compound; symmetry; method; remark; highest optical phonon frequency at Γ [cm^-1]; expt.
trigonal La2O2Te; P-3m1; r2SCAN meta-GGA; without LO-TO splitting; 388; -
monoclinic CaAl2O4; P21; r²SCAN+rVV10; without LO-TO splitting; 900; -
triclinic La3Mo2O10; P1; r²SCAN+U; without LO-TO splitting; 838; -
stronalsite (Na2SrAl4Si4O16); -; r2SCAN meta-GGA; without LO-TO splitting; 1123; -
MgGa2O4; P4122; r2SCAN meta-GGA; without LO-TO splitting; 736; MgGa2O4 (alloy, Fd-3m): highest zone-centre phonon = 744 cm⁻¹ (Raman)
HoVO4; I41/a; r2SCAN meta-GGA; without LO-TO splitting; 849; HoVO4 (I41/amd): highest zone-centre phonon = 891 cm⁻¹ (Raman)
orthorhombic VSb2O5; Pnma; r²SCAN+U; without LO-TO splitting; 1015; -
tetragonal Al2SbP; I-42d; HSEsol; without LO-TO splitting; 430; -